Simulation summary

Formula  Symmetry  System  Functional  Remark  Result  experiment
In$_6$NP$_4$As  P3m1, No. 156  pressure: 2 GPa  HSE  -  calculated band gap 0.16 eV  -
ZrAuIn  P6$_3$mc, No. 186  -  PET-OMAD-S (machine-learned potential)  -  volume 20.2 Å³ per atom  -
Co$_2$WAl  P4/mmm, No. 123  -  r²SCAN  -  volume 12.0 Å³ per atom  -
InAlN$_2$  P3m1, No. 156  ε_[0001] = -0.75%, uniaxial  r²SCAN  -  energy relative to the unstrained cell 0.805 meV/atom; uniaxial stress, positive in tension -2.013 GPa  -
LaYCu$_2$O$_2$Te$_2$  P4mm, No. 99  -  MACE-MPA-0 (machine-learned potential)  without LO-TO splitting  highest zone-center phonon 418 cm⁻¹  -
orthorhombic H4KPd2Rb3  Amm2  [010] axis strained uniaxially by -0.8%  HSE  -  calculated band gap 1.56 eV  -
MgCdSi2SbP3  P1  -  GGA-PBEsol  -  electron effective mass 0.32 electron masses  -
Ti$_2$HfNbC$_4$  P4mm, No. 99  -  r²SCAN  -  formation energy -0.97 eV per atom  -
ZnTe  F-43m  -1% biaxial strain in the (001) plane  r²SCAN  -  mean lattice thermal conductivity at 300 K 20.79 W/(m K); lattice thermal conductivity across the c axis at 300 K 20.68 W/(m K); lattice thermal conductivity along the c axis at 300 K 21.03 W/(m K); mean lattice thermal conductivity at 300 K with a single isotope of each element 21.77 W/(m K)  unstrained ZnTe (F-43m): thermal conductivity 0.18 W/(cm K) (300 K, lattice part), thermal conductivity 18 W/(m K) (300 K)
Cs$_2$PdSe$_2$  Immm, No. 71  keeping the Cs$_2$PdS$_2$ lattice  HSE  -  calculated smallest direct gap 2.548 eV  -
CsCoS$_2$  Immm, No. 71  -  HSE  -  volume 30.6 Å³ per atom  -
NiCu$_3$  P4/mmm, No. 123  -  r²SCAN  -  density of states within about 0.2 eV of the Fermi level 0.535 states/eV per atom; mean Fermi velocity 5.271 10⁵ m/s; Drude plasma energy (mean over directions) 6.570 eV; Drude plasma energy (in the basal plane) 6.607 eV; Drude plasma energy (along c) 6.496 eV; resistivity times mean free path, ρλ (mean over directions) 7.110 10⁻¹⁶ Ω m²  -
Al3BN2P2  Cm  -  PET-OMat-S (machine-learned potential)  -  lowest optical phonon at the zone centre (negative if imaginary) 154.5 cm⁻¹  -
CdAt$_2$  R-3m, No. 166  pressure: 1.5 GPa  PET-MAD-S 1.6+D3(BJ) (machine-learned potential)  -  volume 35.3 Å³ per atom  -
HgO (mercury oxide)  Pmmn, No. 59  -  r²SCAN0  -  calculated band gap 2.42 eV  HgO (Pnma): band gap 2.2 eV
Li$_5$PTe  P4/mmm, No. 123  -  MACE-MPA-0 (machine-learned potential)  -  formation energy -0.76 eV per atom  -
Y$_2$NiAuC  P4/mmm, No. 123  -  r²SCAN  -  phonon-limited resistivity at 300 K 23.3 μΩ cm  -
B$_5$N$_2$P$_2$As  R3m, No. 160  -  GGA-PBEsol  without LO-TO splitting  highest zone-center phonon 995 cm⁻¹  -
PtCuAl2  I4/mmm  -  r²SCAN  -  lowest optical phonon at the zone centre (negative if imaginary) 96.25 cm⁻¹  -
MgSe$_2$  R-3m, No. 166  +2.4% biaxial strain parallel to (0001)  HSE  -  calculated band gap 0.93 eV  -
AuAsS$_2$  Pm, No. 6  -  PBE0  -  calculated smallest direct gap 1.906 eV  -
IrIn$_2$  I4/mcm, No. 140  -  HSE  without LO-TO splitting  highest zone-center phonon 208 cm⁻¹  -
ZrIn6  Fm-3m  -  rMS-RPBEl  -  density of states within about 0.2 eV of the Fermi level 0.510 states/eV per atom  -
Ca$_3$FeCu$_2$O$_6$  C2/m, No. 12  -  AM05  -  volume 11.7 Å³ per atom  -
WNbAs2P2  #8  -  r²SCAN  -  volume 16.5 Å³ per atom  -
BaNaAuF$_6$  C2, No. 5  -  HSE03  -  calculated smallest direct gap 3.727 eV  -
BaGa$_6$  P4/mmm, No. 123  -  r²SCAN+SOC  -  density of states within about 0.2 eV of the Fermi level 0.382 states/eV per atom  -
Ba$_3$CaO$_4$  Pm-3m, No. 221  -  PET-OMAD-S (machine-learned potential)  -  volume 19.4 Å³ per atom  -
CdCl$_2$ (cadmium dichloride)  P-3m1, No. 164  -  DD-RSH-CAM  -  calculated band gap 6.35 eV  CdCl2 (phase not stated): band gap 6.7 eV (35 K, approximate, onset of interband transition above exciton peak, reflectance)
PtNiAl$_2$  I-4m2, No. 119  -  SevenNet-l3i5 (machine-learned potential)  without LO-TO splitting  highest zone-center phonon 350 cm⁻¹  -
CdGa2Se4  P-42m  -  r²SCAN+D3(BJ)  -  mean electronic relative permittivity 6.583; long-wavelength refractive index (mean over directions) 2.566  CdGa2Se4 (I-4): electronic permittivity 6.7 (in the basal plane)
Cr$_4$SeS$_7$  Cm, No. 8  -  rVV10  -  shear modulus (Hill average) 25.67 GPa; Young's modulus (Hill average) 66.13 GPa; highest zone-centre vibration of the computed cell 481.2 cm⁻¹; energy of mixing from CrS2 and CrSe2 in the P63/mmc structure 1.641 meV/atom; Poisson's ratio (Hill average) 0.288  -